Computed values

## InAl3As4 in P-43m
DFT (PBEsol) results
static k value: 12.8

## gadolinium scandate in Pnma
DFT (PBEsol) results
lattice constant a: 5.716 Å
b: 7.900 Å
lattice parameter c: 5.446 Å
mass per unit volume: 6.758 g/cc
mean nearest-neighbor separation: 2.115 Å
distance from scandium to the closest atom in its first coordination shell: 2.074 Å
observed: a = 5.745, b = 7.931, c = 5.481 Å (orthorhombic perovskite, Pnma setting, powder X-ray diffraction, on the paper's own axes), density 6.638 g/cm³ (perovskite, from unit-cell volume)

## CuPtW in P4/nmm
DFT (PBEsol) results
min. optical phonon freq. at Γ (imag. as negative): 53.42 1/cm
ρph(300 K) in the ab plane: 8.708 μΩ cm
c-axis resistivity due to electron-phonon scattering at 300 K: 20.35 μΩ cm
electron-phonon interaction constant lambda: 0.258
average distance an electron travels between collisions at 300 K: 13.84 nm

## ScAg2BSe4 in I-4
r2SCAN meta-GGA results
mass per unit volume: 5.238 g/cc
mean nearest-neighbor separation: 2.285 Å
lattice constant a: 5.795 Å
lattice parameter c: 11.09 Å
mean distance d_avg of the 4 nearest atoms from the Sc site: 2.573 Å

## PdCoB2 in Amm2
RPA@PBEsol results
remark: doubtful: it includes the strain energy of another functional's geometry
E_f: -0.05 eV atom⁻¹

## ZnMg5O6 in P4/mmm, at 6 GPa
r2SCAN0 results
calculated min. direct gap: 7.101 eV

## Ti5Pt3 in Im-3m
TM results
remark: doubtful: it includes the strain energy of another functional's geometry
E_f: -0.67 eV atom⁻¹

## Sn3TiS3Se5 in P3m1, +0.8% uniaxial strain along [1-100]
optB88-vdW results
remark: doubtful: the cells may differ in a second way, such as a distortion that only some of them made, so their differences needn't come from the stated change
calculated VBM–CBM gap: 0.32 eV

## Ti3Mg5 in Pmmm
LDA+SOC results
net magnetic moment μ: 0.06 μ_B/atom

## InPdCa2N in P4/mmm
optB86b-vdW results
remark: doubtful: it includes the strain energy of another functional's geometry
E_f: -0.57 eV atom⁻¹

## AgCuAl3 in I4mm
EAM (force field) results
min. optical phonon freq. at Γ (imag. as negative): 73.05 1/cm

## Al4AsSb3 in I-42m
PET-OMat-S (machine-learned potential) results
θD from elastic constants: 299.5 K